Simulation summary

formula; symmetry; system; theory; result; experimental value
Ba3SrTa2O9; P-3m1; -2% biaxial strain in the (11-20) plane; PBEsol; "a 5.877 Å; unit cell dimension c 7.424 Å; density 7.390 g/cm^3; average nearest-neighbor distance 2.165 Å; minimum distance from Ba to its nearest neighbors 2.821 Å; d_max from Ba to its first coordination shell 3.024 Å"; unstrained Ba3SrTa2O9 (P-3m1): a = 5.95, c = 7.47 Å (powder)
PtNiTe2; R3m, rhombohedral; +0.8% equibiaxial strain in (0001); PBEsol; "a 3.900 Å; unit cell dimension c 18.98 Å; density 10.14 g/cm^3; average nearest-neighbor distance 2.537 Å; minimum distance from Pt to its nearest neighbors 2.583 Å; d_max from Pt to its first coordination shell 2.608 Å"; -
LiPbN; P42/mmc; at 4.5 GPa; PBE; "a 3.759 Å; unit cell dimension c 6.872 Å; density 7.805 g/cm^3; average nearest-neighbor distance 2.102 Å; minimum distance from Pb to its nearest neighbors 2.546 Å; d_max from Pb to its first coordination shell 2.546 Å"; -
Mo4SSe5Te2; P3m1, trigonal; -; PBE+D3(BJ); "a 3.311 Å; unit cell dimension c 25.71 Å; density 7.253 g/cm^3; average nearest-neighbor distance 2.539 Å; minimum distance from Mo to its nearest neighbors 2.417 Å; d_max from Mo to its first coordination shell 2.703 Å"; -